First-principles data

HfTi2, (100) surface slab, approx. thickness: 7 Å, orientation: {111} (parent cubic basis) / GGA-PBEsol / theoretical band gap 0.00 eV
sodium azide (NaN3) [C2/m] / HSE06@PBE / theoretical band gap 5.21 eV
InGa2As2Sb [P3m1], (11-20) surface, 8.5 Å film / HSE06+D3(BJ) (remark: doubtful: the k-points may have missed a band edge, or a crossing of bands) / theoretical band gap 1.55 eV
Co3NiTa8 [P422] / GGA-PBEsol / theoretical band gap 0.00 eV
VW3 [Cmmm] / r²SCAN+SOC / theoretical band gap 0.00 eV
PtSiTi [F-43m] / GGA-PBEsol / theoretical band gap 0.88 eV
BrClCs2 [Fm-3m] / PBE0 / theoretical band gap 6.96 eV
3R-MoS2 [R3m], sheet, 1 layer / PBE0@PBE / theoretical band gap 2.96 eV
PdNiSi2 [Pmc21], (010) surface, 17.5 Å film / GGA-PBE / theoretical band gap 0.00 eV
γ-indium monoselenide [R3m], atomically thin sheet, N = 2 layers / PBE+D4 / theoretical band gap 1.04 eV [experiment: InSe (R3m): band gap 1.39 eV (nanostructure, 7 layers, 300 K, Photoluminescence)]
low quartz (silicon dioxide) / HSE06@PBE / theoretical band gap 7.67 eV [experiment: band gap 8.9 eV (hexagonal, direct)]
Li4CdP2 [R-3m], (11-20) surface, 8.7 Å film / HSE06@PBE / theoretical band gap 1.63 eV
cubic STO / GW (G0W0 from PBEsol) / theoretical band gap 3.34 eV [experiment: band gap 3.2 eV (bulk)]
hafnium titanate (HfTiO4) [P2_1], (001) face, 5.0 Å thin film / GGA-PBEsol / theoretical band gap 2.64 eV [experiment: HfTiO4 (orthorhombic, Pbcn): optical gap 3.42 eV (film, as deposited, indirect allowed transition, XPS Hf:Ti 0.48:0.52, optical absorption)]
(11-20)-oriented C2NbZr surface [R-3m], 8.0 Å thin film / r²SCAN / theoretical band gap 0.00 eV
antifluorite sodium selenide [Fm-3m] / PBE+D3 / theoretical band gap 2.01 eV